| Compound | Space group | Case | lab value | Theory | Remark | Result |
|---|---|---|---|---|---|---|
| Ca2ScAsO6 | Fm-3m | - | - | G0W0+BSE | - | refractive index at 589 nm with excitons 1.934 |
| Ti2TaMoC3 | P1 | - | - | r2SCAN meta-GGA | - | density of states within about 0.4 eV of the Fermi level 0.391 states/eV per atom; energy relative to the P-1 order with 80% unlike pairs -6.018 meV/atom |
| TaAg3 | Fm-3m | - | - | HSE06 hybrid DFT | - | energy of formation 0.5 eV/atom |
| TiSn3S7Se | R3m | -2% uniaxial strain along [0001] | - | HSE06 hybrid DFT | - | mean electron mass 0.49 m_e |
| Sb2InSe4Cl | C2/m | - | - | vdW-DF3-opt2 | - | volume 26 Å³/atom |
| Ag7Cu | P4/mmm | - | - | mBEEF | doubtful: it includes the strain energy of another functional's geometry | energy of formation 0.0 eV/atom |
| Pb5S2Se2Te | C2/m | - | - | HSE06 hybrid DFT | doubtful | mean electron mass 0.15 m_e |
| Ti4MoRu3 | P4/mmm | - | - | PET-OMat-S (machine-learned potential) | - | lowest optical phonon at the zone centre (negative if imaginary) 72.28 cm⁻¹ |
| RuW3C2N2 | P3m1 | - | - | HSE06 hybrid DFT | - | density of states within about 0.2 eV of the Fermi level 0.342 states/eV per atom |
| MoGa | R-3m | - | - | r2SCAN meta-GGA | - | density 8.927 g/cm³; mean distance to the nearest neighbour 2.753 Å; lattice constant a 2.836 Å; lattice constant c 13.28 Å; shortest distance from Mo to another atom 2.753 Å |
| CsKNa2Mg4P4 | I4mm | - | - | r2SCAN meta-GGA | - | lattice constant a 6.166 Å; lattice constant c 16.17 Å; density 2.373 g/cm³; mean distance to the nearest neighbour 2.837 Å |
| K2TlPO4 | Imm2 | +1.5% biaxial strain in the (001) plane, other dimensions held | - | DD-RSH-CAM | - | calculated smallest direct gap 6.797 eV |
| Fe5Si | P-3m1 | - | - | v2-sregTM | - | net moment 1.6 μB/atom |
| CdGaPTe | R3m | - | - | r2SCAN meta-GGA | - | energy of formation -0.3 eV/atom |
| La2YMn4Sn4 | Immm | - | - | DFT (PBEsol) | not the ground state | net moment 1.3 μB/atom |
| NaGaAsH | P63mc | - | - | DSH | - | calculated band gap 2.6 eV |
| V2CrMn3 | R-3m | - | - | TM | - | density of states within about 0.2 eV of the Fermi level 1.648 states/eV per atom |
| NbMoW5 | Cm | +3% biaxial strain in the (001) plane, other dimensions held | - | MACE-MPA-0 (machine-learned potential) | - | energy relative to the unstrained cell 60.24 meV/atom; mean in-plane stress, positive in tension 17.91 GPa |
| NaSrCoH6 | F-43m | - | - | optB88-vdW | - | volume 10 Å³/atom |
| Ti6VAl5 | P2/m | - | - | MACE-MPA-0 (machine-learned potential) | - | bulk modulus 125 GPa |
| KTlBiH | P3m1 | on the lattice of KInBiH | - | PET-OMat-S (machine-learned potential) | - | elastic constant C44 10.48 GPa; Poisson's ratio (Hill average) 0.296; longitudinal speed of sound in a polycrystal 2.206 km/s; transverse speed of sound in a polycrystal 1.187 km/s; elastic Debye temperature 126.0 K |
| CsBrF6 (cesium hexafluorobromate) | R-3m | - | - | AM05 | - | elastic constant C11 23.07 GPa; elastic constant C12 10.92 GPa; elastic constant C13 4.69 GPa; elastic constant C33 23.58 GPa; elastic constant C44 -5.28 GPa |
| orthorhombic AgCNS | Pnnm | - | - | DFT (PBEsol) | - | mean electron mass 0.64 m_e |
| pyrite-type SiN2 | - | +2.4% biaxial strain in the (001) plane, other dimensions held | - | GFN1-xTB (tight binding) | - | energy relative to the unstrained cell 19.69 meV/atom; mean in-plane stress, positive in tension 16.05 GPa |
| Hf2TaMn3 | R-3m | - | - | r2SCAN+SOC | - | net moment 0.7 μB/atom |
| ZrFeCoIn | F-43m | - | - | PET-OMat-S (machine-learned potential) | - | energy of formation -0.2 eV/atom |
| Pb3In2Zn2P4 | P-3m1 | on the lattice of Pb3Ag2Zn2P4 | - | BLYP | - | density of states within about 0.4 eV of the Fermi level 0.238 states/eV per atom |
| VCo3 | P63/mmc | -2% biaxial strain in the (10-10) plane | unstrained VCo3 (P63/mmc): a = 5.032, c = 12.27 Å (diffraction) | r2SCAN meta-GGA | - | lattice constant c 11.76 Å; density 9.256 g/cm³; mean distance to the nearest neighbour 2.392 Å; shortest distance from V to its first shell of neighbours 2.390 Å; longest distance from V to its first shell of neighbours 2.476 Å; strain normal to the (10-10) plane 1.312 % |
| TaMn2Ga | P4/mmm | +2.4% biaxial strain in the (001) plane | - | r2SCAN meta-GGA | doubtful: it relaxed to a cell whose proportions differ from the given one's by over 8% | volume 14 Å³/atom |
| HfPbO4 | Cmmm | - | - | DFT (PBEsol) | - | elastic Debye temperature 394.9 K |
| Na3MnO4 | I-42m | - | - | PBEsol+U | - | net moment 0.2 μB/atom |
| C2N2Se4 | P21/c | - | - | rVV10 | - | hole mass (harmonic mean over directions) 1.290 m_e; shear modulus (Hill average) 3.59 GPa; Young's modulus (Hill average) 9.75 GPa; Poisson's ratio (Hill average) 0.359 |